Computed values

crystal  symmetry  case  functional  result  observed
In3Al3PAs5  P3m1  +3% biaxial strain in the (0001) plane  PET-OMAD-S (machine-learned potential)  energy relative to the unstrained cell 17.03 meV/atom; mean in-plane stress, positive in tension 3.486 GPa  -
TiCu  No. 63  -  AM05  volume 13.7 Å³ per atom  TiCu (P4/mmm): volume 14.08 Å³/atom (diffraction)
AgNiV2Sc2  No. 123  -  PBEsol  energy of formation 0.00 eV per atom  -
Ni2PtCoFe4  No. 123  -  r²SCAN  volume 12.0 Å³ per atom  -
alpha-quartz GeO2  P3221  +2% biaxial strain in the (10-10) plane  PBE  volume 14.7 Å³ per atom  unstrained GeO2 (P3121): volume 13.54 Å³/atom (298 K, diffraction)
Pd4Pt2GeSi2  No. 38  -1.6% axial strain in the [001] direction  PBE  volume 15.0 Å³ per atom  -
SnSb2Te4  -  ultrathin sheet, biaxially strained in plane by +1.5%  LDA  electron affinity 4.67 eV  -
ordered Ge0.1Si0.9  No. 82  -  PET-OMat-S (machine-learned potential)  shear modulus (Hill average) 59.11 GPa; Young's modulus (Hill average) 143.8 GPa; elastic constant C11 153.7 GPa; elastic constant C12 44.85 GPa; elastic constant C13 54.68 GPa; elastic constant C33 144.5 GPa  -